DFT results

r2SCAN+D4 predicts that monoclinic silver orthovanadate has a volume of 14 Å3/atom. As measured, Ag3VO4 (C2/c) has a volume of 14.58 Å³/atom (100 K, diffraction).

r2SCAN predicts that NiO in Fm-3m has a volume of 9 Å3/atom. Experimentally, it has a volume of 9.12 Å³/atom (diffraction).

HSE06 predicts that rhombohedral cesium germanium bromide in R3m, rhombohedral has a volume of 38 Å3/atom.

HSEsol gives beta-iron monoboride a volume of 9 Å3/atom. Experimentally, it has a volume of 8.23 Å³/atom (300 K, diffraction).

r2SCAN predicts that α-SnSe in Pnma has a volume of 28 Å3/atom. Experiment gives SnSe (Fm-3m) a volume of 27.27 Å³/atom (diffraction).

PET-OMATPES (a learned potential that was trained on r2SCAN), at its own relaxed structure and not DFT's predicts that Sc5Ge3 in P63/mcm, hexagonal has a volume of 20 Å3/atom.

revPBE predicts that marcasite-type ruthenium diantimonide has a volume of 22 Å3/atom. In the lab, it shows a volume of 21.05 Å³/atom (diffraction).

BEEF-vdW predicts that iron disilicide in Cmce, orthorhombic has a volume of 12 Å3/atom. As measured, it has a volume of 12.54 Å³/atom (diffraction).

LDA predicts that cesium in Fm-3m, cubic has a volume of 96 Å3/atom. In the lab, Cs (Im-3m) shows a volume of 111.66 Å³/atom (78 K, diffraction).

PBE+D3 predicts that thulium nickel borocarbide in I4/mmm, tetragonal has a volume of 10 Å3/atom.

AM05 gives A15 IrV3 in Pm-3n, cubic a volume of 13 Å3/atom. As measured, it has a volume of 13.70 Å³/atom (diffraction).

vdW-DF3-opt2 gives lawsonite (CaAl2Si2O7(OH)2·H2O) in Cmcm, orthorhombic a volume of 9 Å3/atom. Experiment gives CaAl2Si2O7(OH)2·H2O (Cmcm) a volume of 8.89 Å³/atom (296 K, diffraction).